Computed values

formula, symmetry, case, theory, result, observed
TiSiO4, P21/c, on the lattice of GeSiO4, PBEsol+U, computed band-gap energy 1.84 eV, -
ZrTiO4, P-4m2, -, PBE0, computed band-gap energy 4.58 eV, "ZrTiO4 (alloy, Pbcn): band gap = 3.65 eV (diffuse reflectance at room temperature)"
cuprite-type Ag₂O, -, under biaxial strain of +0.8% in the (001) plane, MACE-MPA-0+D3(BJ) (machine-learned potential), lowest q = 0 optical phonon frequency ν_opt (minus sign if imaginary) 24.75 cm-1, -
CsCNS, "Pnma, no. 62", -, PBEsol, a-axis lattice constant 7.931 Å; b-axis lattice constant 6.231 Å; c lattice constant 8.249 Å; crystallographic density D_x 3.112 g/cm³; avg. NN distance r_NN 1.784 Å; shortest Cs–neighbor distance in the first coordination shell 3.120 Å, "a = 7.978, b = 6.332, c = 8.332 Å (diffraction, on the paper's own axes), density = 2.98 g/cm³ (orthorhombic)"